Calculations on CdI2-type CoI2 with B3LYP (remark: it relaxed far from the starting structure; in its own antiferromagnetic order) yield a magnetic moment per atom of 0.0 μB/atom.
Calculations on cubic Yb [Fm-3m, cubic] with OFR2 yield a mean atomic volume of 33 Å^3/atom. When Yb (P63/mmc) is measured, the volume is 41.63 Å³/atom (diffraction).
With vdW-DF2, we obtain for tetragonal Zn3P2 a lattice parameter a of 8.396 Å and a c-axis lattice parameter of 12.106 Å. Experiment gives it a = 8.113, c = 11.47 Å (tetragonal, Zn3P2 type (D5_9), single crystal, single-crystal X-ray diffraction).
With HSEsol, we obtain for beta-FeSO4 (remark: in its own antiferromagnetic order) a magnetic moment per atom of 0.0 μB/atom.
Calculations on PrFe4P12 [Im-3] with r2SCAN+rVV10 yield a shear modulus of a randomly oriented polycrystal of 131 GPa, an E (polycrystalline average) of 313 GPa, a Poisson's ratio (polycrystalline average) of 0.191, a stiffness matrix element C11 of 355 GPa, a stiffness matrix element C12 of 75.4 GPa and a stiffness matrix element C13 of 75.4 GPa.
Calculations on cubic Ni2HfGa [Fm-3m, cubic] with OFR2 yield a magnetic moment per atom of 0.0 μB/atom.
With PBE0, we obtain for beta-MnB a lattice parameter a of 5.838 Å, a b-axis lattice constant of 2.946 Å and a c-axis lattice parameter of 4.278 Å. In experiments on MnB (Pnma), a = 5.539, b = 2.962, c = 4.127 Å (single crystal, 295 K, single-crystal X-ray diffraction, on the paper's own axes).
Calculations on orthorhombic Co2SiO4 [Pnma, orthorhombic] with BLYP yield a mean atomic volume of 11 Å^3/atom. In the lab, it shows a volume of 10.56 Å³/atom (diffraction).
Calculations on tetragonal SrC2 with r2SCAN+D4 yield a formation energy per atom of -0.1 eV atom⁻¹. When it is measured, the formation enthalpy is -18 kcal/mol (298 K).
With HSE06+D3, we obtain for (NH4)6Sb4(SO4)3F12 [P3] a calculated band gap E_g of 5.6 eV.
Calculations on Mo2S3 [P21/m] with DFT (LDA) yield a μ_spin(Mo) of 0.00 Bohr magnetons.
With hybrid DFT (HSE06), we obtain for ZnAl2O4 spinel a calculated smallest direct gap of 5.98 eV.
With vdW-DF2, we obtain for delafossite CoPdO2 [R-3m] a shear modulus of a randomly oriented polycrystal of 78.9 GPa, an E (polycrystalline average) of 205 GPa, a Poisson's ratio (polycrystalline average) of 0.298, a stiffness matrix element C11 of 267 GPa, a stiffness matrix element C12 of 95.6 GPa and a stiffness matrix element C13 of 98.3 GPa.
Calculations on Cs2CdGe3Se8 [P212121] (on the r2SCAN+rVV10 structure) with G₀W₀@r2SCAN, plus r2SCAN's shift by spin-orbit coupling yield a calculated smallest direct gap of 2.88 eV. Measurements on it find a band gap of 2.49 eV (orthorhombic).
Calculations on α-Dy2S3 with HSE06+D3 (remark: 4f levels left out) yield a calculated smallest direct gap of 1.37 eV. Experimentally, it has a band gap of 1.77 eV (orthorhombic).
Calculations on cubic V3Si with optB88-vdW yield a magnetic moment per atom of 0.0 μB/atom.